DFT results

Compound	Space group	System	Functional	Computed band gap [eV]	measured
InGa$_2$P$_3$	#186	-	HSE06+D3(BJ)	1.7	-
CaSc2HfO6	P4/mmm	-	HSEsol	2.8	-
Ba2BiTaO6	Amm2	-	HSE06@PBE	1.5	Ba2BiTaO6 (R-3): band gap 3.2 eV (film, 40 nm, optical absorption)
Janus SnSSe	#156	+2.4% axial strain in the [11$\bar{2}$0] direction	GW (G₀W₀@PBE)	1.0	SnSSe (alloy, P-3m1): band gap 1.59 eV (nanostructure, diffuse reflectance)
PbTi$_2$SnO$_6$	#123	at p = 6 GPa	GGA-PBE	1.1	-
Ni2GeO4	Fd-3m	-	GGA-PBEsol	0.6	-
LaYAl$_2$O$_6$	#123	-	r²SCAN	3.7	-
Ge$_4$SSe$_2$Te	#6	+1% equibiaxial strain in (001)	rev-vdW-DF2	0.7	-
Cd$_5$STe$_4$	#160	-1.6% axial strain in the [11$\bar{2}$0] direction	GGA-PBEsol	0.2	-
NiHg4	Im-3m	-	DFT-LDA	0.0	-
ZrHfO4	P-4m2	on the lattice of ZrTiO4	PBEsol0	6.6	-
GaAl3O6	R3	-	PBE0@PBE	7.4	GaAl3O6 (alloy, R-3c): band gap 7.88 eV (film, XPS energy-loss onset)
AsBrFe2	P3m1	at 4 GPa	HSE	0.0	-
Tl4PbTe3	I4/mcm	-	PBE0	1.1	band gap 0.19 eV (tetragonal, single crystal, ellipsometry / UV-vis diffuse reflectance)
MgCdZn$_2$O$_4$	#156	-	HSE06@PBE	1.8	-
chalcopyrite AgInSe$_2$	#122	-	r2SCAN+rVV10	0.3	band gap 1.24 eV (chalcopyrite, 300 K)
Na$_2$H$_2$SbCl	#6	at p = 1 GPa	HSE06@PBE	1.1	-
As2O5	Fdd2	-	HSE06@PBE	4.0	-
AlTaO4	P-4m2	on the lattice of ScTaO4	r²SCAN	3.0	-
WMoS2Se2	P-6m2	+1% biaxial strain in the (0001) plane	GLLB-SC	0.6	WMoS2Se2 (alloy, P63/mmc): optical gap 1.74 eV (nanostructure, UV-Vis absorbance)
omega-phase Ti	-	+1.6% equibiaxial strain in (11$\bar{2}$0)	r²SCAN	0.0	unstrained Ti (hexagonal): band gap 0 eV (a metal, no gap)
Cd$_2$HgTe$_3$	#156	-	WC	0.0	-
WMoN2	P3m1	+2% biaxial strain in the (10-10) plane, other dimensions held	r²SCAN	0.0	-
K$_2$SnSe$_3$	#2	-	mBJ	2.6	-